Calculated properties

- NaCl-type PuSb, biaxially strained by +0.75% in the (001) plane: PBEsol V/N 29.3 A^3/atom [experiment: unstrained PuSb (Fm-3m): volume 30.39 Å³/atom (diffraction)]